DFT (PBE) gives Sc₂Ga₄YAlN₈ (space group I-4m2) (remark: doubtful: it includes the strain energy of another functional's geometry) an E_form of -0.90 eV/atom. DFT (PBEsol) predicts that a substitutional cobalt impurity at the nickel site in ilmenite-type MnNiO₃ (1 in 8) has an a-axis length of 4.839 Å, a length of lattice vector c of 13.37 Å, an average nearest-neighbor distance at the 6-coordinate dopant site of 2.005 Å and a lattice volume change on a per-atom basis of 0.168 %. MACE-MPA-0 (machine-learned potential) predicts that KBiO3 (space group R-3) has a volume per atom of 18.1 Å^3/atom. DFT (PBEsol) gives a neutral niobium vacancy defect (6-fold site) in Nb₃Ga₂ (space group P4/mbm) (30-atom cell) a DOS near E_F (about ±0.4 eV) of 0.538 states/eV per atom. HSE06 hybrid DFT predicts that a substitutional indium impurity at the cadmium site (site 2 of 2) in Cd₂MnS₃ (space group P3m1) (25% In) (remark: not the ground state; doubtful: the moment doesn't fit the electron count, so bands are partly filled on this k-mesh) has a calculated widest band gap in the vicinity of the Fermi level of 0.264 eV, a calculated energy separation between the highest filled and lowest empty states of 0.000 eV, a M_tot per cell of 9.125 Bohr magnetons and a maximum local spin moment of 4.511 Bohr magnetons. DFT (PBEsol) predicts that La₄P₃N (space group Pm-3m) (remark: doubtful: it includes the strain energy of another functional's geometry) has a mixing enthalpy with respect to Fm-3m LaN and Fm-3m LaP of 186.1 meV/atom. r2SCAN+rVV10 predicts that rutile-type SiO₂ (1 0 0) (6.3 Å film) (remark: doubtful: it includes the strain energy of another functional's geometry) has a surface energy σ of 1.67 J m⁻². In experiments on SiO2 (amorphous), the mean surface energy is 0.259 J/m² (296 K, surface in air, HF solution calorimetry). DFT (PBEsol) gives Co₃Pd₄ (1 0 0) (space group C2/m) (15.7 Å film) a DOS near E_F (about ±0.2 eV) of 1.094 states/eV per atom, a spin polarization near the Fermi level of -76.50 % and a maximum local spin moment of 1.978 Bohr magnetons. r2SCAN meta-GGA predicts that neutral antisite aluminum on the nickel sublattice in RuNiAl₃ (space group I4mm) (25-atom cell) has a DOS near E_F (about ±0.4 eV) of 0.194 states/eV per atom. PBE0@PBE gives β-Ga₂O₃ (1 0 0) (space group C2/m) (6.0 Å film) an electron affinity of 4.05 eV. In experiments on it, the electron affinity is 4 eV (single crystal, (100) face, photoemission spectroscopy). r2SCAN meta-GGA predicts that neutral antisite gallium on the aluminum sublattice in ZnAlGaSe₄ (space group I-4) (35-atom cell, from the pure elements) has a defect formation enthalpy ΔH_f of 0.76 eV. DFT (PBE) gives Ru substituting for Co in CoNiSi4 (space group P4/mmm) (1 in 4) a DOS near E_F (about ±0.4 eV) of 0.238 states/eV per atom. HSE06 hybrid DFT gives 3C-SiC (1 1 0) (9.3 Å film, hydrogen-capped) a VBM depth below vacuum of 5.73 eV. r2SCAN+D3(BJ)-ATM gives a substitutional arsenic impurity at the carbon site (site 1 of 6) in TaSiC₂ (space group P3m1) (1 in 24) a DOS near E_F (about ±0.4 eV) of 0.142 states/eV per atom. DFT (PBEsol) predicts that a neutral nitrogen vacancy defect in ordered Ga₀.₂₅Al₀.₇₅N (space group P-43m) (32-atom cell) has an average outward relaxation of the first-neighbor shell around the defect of -0.027 Å and a maximum host-atom displacement Δr_max of 0.060 Å. WC predicts that Pb substituting for Ti in HfTiN (space group Cmmm) (1 in 8) has a DOS near E_F (about ±0.4 eV) of 0.515 states/eV per atom.